{"compound": "CdZnSe2", "space_group": "P3m1", "method": "MACE-MPA-0 (machine-learned potential)", "volume [A^3/atom]": 26.9}
{"compound": "Pb3Si", "space_group": "P3m1, #156", "method": "PBEsol", "lowest optical-branch frequency at the BZ center (negative for an imaginary mode) [cm-1]": 11.38}
{"compound": "TiSiC2", "space_group": "Cm, #8", "system": "at 4 GPa", "method": "PBE", "longest Ti bond length in the first coordination shell [Å]": 2.065, "ΔV/V [%]": -2.116}
{"compound": "hexagonal yttrium disilicide", "method": "LDA", "volume [A^3/atom]": 18.2, "observed": "volume = 17.71 Å³/atom (diffraction)"}